crystal & symmetry & system & functional & remark & result & experiment \\
\hline
tetragonal MnF$_{2}$ & P4$_{2}$/mnm & lattice parameters set to NiF$_{2}$ values & GGA-PBE & - & largest local spin magnetic moment μ$_{spin}$ 4.465 μB & unstrained MnF2 (rutile, P42/mnm): ordered moment = 5 μB (for Mn) \\
tetragonal BaSrHf₂O₆ & P4/mmm, no. 123 & [010] axis strained uniaxially by -1% & GGA-PBE & - & computed minimum direct band gap 3.834 eV & - \\
orthorhombic ordered Ge$_{0.75}$Si$_{0.25}$O$_{2}$ & Cmmm & ε$_{biax}$ = +1% in the (001) plane & r²SCAN & - & average volume per atom 9.1 A^3/atom & - \\
orthorhombic MnCoPtNi & Pmmm & - & GGA-PBEsol & - & magnetic moment 1.15 μ_B/atom & - \\
GaN & - & - & GW (G₀W₀@PBE) & - & computed minimum direct band gap 2.543 eV & band gap = 3.5 eV (wurtzite, 300 K) \\
cubic LaGaO$_{3}$ & Pm$\bar{3}$m & - & GGA-PBEsol & - & arithmetic mean of the Voigt and Reuss shear moduli 109.2 GPa; VRH Young's modulus 275.9 GPa; energy relative to the R$\bar{3}$c phase 50.73 meV/atom; VRH Poisson's ratio 0.263; longitudinal sound velocity v$_{l}$ (polycrystalline) 6.790 km/s & - \\
orthorhombic HfGeO$_{4}$ & Pmn2$_{1}$ & ε$_{biax}$ = +0.8% in the (001) plane & GGA-PBEsol & - & computed VBM–CBM gap 3.87 eV & - \\
InGaPSb & Pmm2 & -2.4% biaxial strain in the (001) plane, other dimensions held & GGA-PBE & - & total energy per atom referenced to zero strain 12.80 meV/atom; average in-plane normal stress (+ tensile, − compressive) -3.104 GPa & - \\
orthorhombic Sr$_{2}$Pt$_{5}$Zn$_{5}$ & Amm2 & - & PET-OMAD-S (machine-learned potential) & - & bulk elastic modulus 114 GPa & - \\
TiO$_{2}$-II & - & ε$_{biax}$ = -1% in the (100) plane & rigid-ion Morse (force field) & - & average volume per atom 10.3 A^3/atom & unstrained TiO2 (P42/mnm): volume = 10.40 Å³/atom (diffraction) \\
Ta3WMo4N4 & P4mm & -0.75% biaxial strain in the (001) plane & GGA-PBEsol & - & average volume per atom 12.0 A^3/atom & - \\
rhombohedral Na$_{2}$BiSbO$_{6}$ & R3 & ε$_{biax}$ = +1% in the (0001) plane & r²SCAN & doubtful & hole eff. mass (directional harmonic avg.) 5.523 mₑ & - \\
orthorhombic CrMnO$_{4}$ & Cmmm & - & PET-OMat-S (machine-learned potential) & - & minimum optical phonon frequency ω$_{min}$ at the Γ point (imaginary modes negative) 76.85 cm^-1 & - \\
tetragonal V$_{2}$RuFe & P4/mmm & (100) biaxial strain, ε$_{∥}$ = +1.6%, ε$_{⊥}$ = 0 & RPBE & - & near-Fermi-level density of states (DOS, window half-width ≈ 0.2 eV) 1.177 states/eV per atom; near-E$_{F}$ spin polarization 19.02 %; largest local spin magnetic moment μ$_{spin}$ 2.012 μB; total energy per atom referenced to zero strain 9.702 meV/atom; average in-plane normal stress (+ tensile, − compressive) 6.562 GPa & - \\
HfPtSi & F-43m & -1% biaxial strain in the (110) plane & GGA-PBE & - & mass density 11.91 g/cm^3; mean NN distance 2.617 Å; minimum first-shell distance around Hf 2.625 Å; maximum first-shell Hf–neighbour separation r$_{max}$ 2.636 Å; out-of-plane strain normal to (110) 0.886 % & - \\
tetragonal CrHfCN & P4/mmm & - & GGA-PBE & - & magnetic moment 0.55 μ_B/atom & - \\
trigonal ordered Mg$_{0.375}$Zn$_{0.625}$O & P3m1 & +1% [1$\bar{1}$00] uniaxial strain & GGA-PBEsol & - & average volume per atom 11.9 A^3/atom & - \\
orthorhombic FeCoNi & Pmm2 & - & GGA-PBEsol & - & magnetic moment 1.63 μ_B/atom & Fe0.3333Co0.3333Ni0.3333 (alloy, Fm-3m): saturation moment per atom = 1.7 μB (5 K, SQUID magnetometry) \\
SnSi4Ge5 & Cm & - & PBE0@PBE & - & computed minimum direct band gap 1.724 eV & - \\
tetragonal TiNbN$_{2}$ & P4/mmm & - & GGA-PBEsol & - & ΔH$_{f}$ -1.79 eV/atom & - \\
trigonal NbWTa$_{2}$Se$_{8}$ & P3m1 & at 6 GPa & PBE+D3(BJ) & doubtful & near-Fermi-level density of states (DOS, window half-width ≈ 0.4 eV) 0.520 states/eV per atom & - \\
TaNbN2 & P-6m2 & - & PET-OMat-S (machine-learned potential) & - & bulk elastic modulus 332 GPa & - \\
B2 ZrRu & Pm-3m & - & vdW-DF-cx & - & near-Fermi-level density of states (DOS, window half-width ≈ 0.2 eV) 0.301 states/eV per atom; arithmetic mean of the Voigt and Reuss shear moduli 85.60 GPa; VRH Young's modulus 224.5 GPa; elastic modulus C$_{11}$ 353.8 GPa; elastic modulus C$_{12}$ 120.5 GPa; elastic modulus C$_{44}$ 69.45 GPa & - \\
trigonal Ga$_{6}$Al$_{2}$P$_{7}$As & P3m1 & ε$_{biax}$ = +1.5% in the (0001) plane & WC & - & hole eff. mass (directional harmonic avg.) 0.295 mₑ & - \\